formula; symmetry; system; experimental value; theory; V/N [Å³ per atom]
Sb4Al4P3As5; Cm; -; -; MACE-MPA-0 (machine-learned potential); 27
Ba3SrCd2S6; No. 8; -; -; r²SCAN; 28
HSbS2; No. 12; -; -; BLYP+D3; 23
Ni2AuSn2; No. 156; P = 6 GPa; -; r²SCAN; 16
HfIr2Cu; No. 139; -; -; PET-OMat-S (machine-learned potential); 15
AsSe; No. 166; -; AsSe (P21/c): volume 26.68 Å³/atom (diffraction); rVV10; 23
VAl2W3; P4/mmm; -; -; HSE; 15
Mo3S2SeTe3; Cm; at 2 GPa; -; PET-OMAD-S+D3(BJ) (machine-learned potential); 19
Rb2HfCl4Br2; No. 87; -; -; TM; 29
Ba3Hg2Cd2As4; No. 164; -; -; GGA-PBEsol; 28
HfMoGe; No. 62; +1.5% strain applied along the [010] axis; -; HISS; 17
RhPd5; No. 123; -; -; HSE; 15
Hf2SnSiO8; No. 35; -; -; MACE-MPA-0 (machine-learned potential); 11
Rb2Mg2H4ClF; No. 139; -; -; rVV10; 16
RbBaSbCl6; No. 149; -; -; r²SCAN+rVV10; 36
Y3NiCu2Al3; No. 189; -; -; MACE-MPA-0 (machine-learned potential); 19